DFT-r2SCAN gives Na3Bi4Te8 in #164 a volume of 33.5 Å³ per atom.

DFT-HSE06 predicts that Cu4TiSe4 in #215 has a calculated least direct gap of 2.28 eV. Measurements on Cu4TiSe4 (P-43m) find a smallest direct gap of 1.35 eV (cubic, Cu-disordered, powder, UV-Vis spectrophotometry).

DFT-r2SCAN predicts that ErRhGa in #62 has a formation energy of -0.98 eV per atom.

DFT-PBE gives the (1 0 0) La3Ga surface in #221 (remark: perhaps lowered by a distortion) a surface energy of 0.81 J/m².

DFT-PBE gives H3C–Si–O–Si(NH)–SH dimers at −1% strain a strain and crowding energy of 1.22 eV per dimer.

VASP (PBEsol) gives copper-doped ZnTe with a dopant concentration of 10^20.7 cm⁻³, grown at 1000 °C and anion share 0.9 a log10 of the holes per cm³ of 20.63, a log10 of the compensating charge per cm³ of 18.62, a log10 of the solubility per cm³ of 20.65 and a supersaturation of 0.0214 eV.

DFT-r2SCAN gives KCaH3 in #221 a net magnetic moment of 0.00 μB per atom.

DFT-r2SCAN predicts that the (1 0 3) PaON surface in #129 (remark: perhaps lowered by a distortion) has a surface energy of 0.92 J/m².

DFT-r2SCAN gives SmRh2Si2 in I4/mmm a formation energy of -1.18 eV per atom.

r2SCAN+U predicts that hexagonal strontium cobaltite (remark: the magnetic order is undecided) has a largest atomic moment of 0.96 μB, a magnetisation of 0.20 T and a lead of parallel spins over the best other order of 0.0 meV per magnetic atom. As measured, SrCoO3 (cubic perovskite, Pm-3m) has an ordered moment of 2.1 μB (polycrystal, for Co, electrochemical synthesis) and a saturation moment per atom of 0.5 μB.

DD-r2SCANH with spin-orbit coupling predicts that ordered Hg0.5Zn0.5O in #194 has an excess of the least direct gap over the band gap by DD-r2SCANH of 0.05 eV.

DFT-HSE06 predicts that LiAu(IO3)4 in C2 has a calculated least direct gap of 3.68 eV.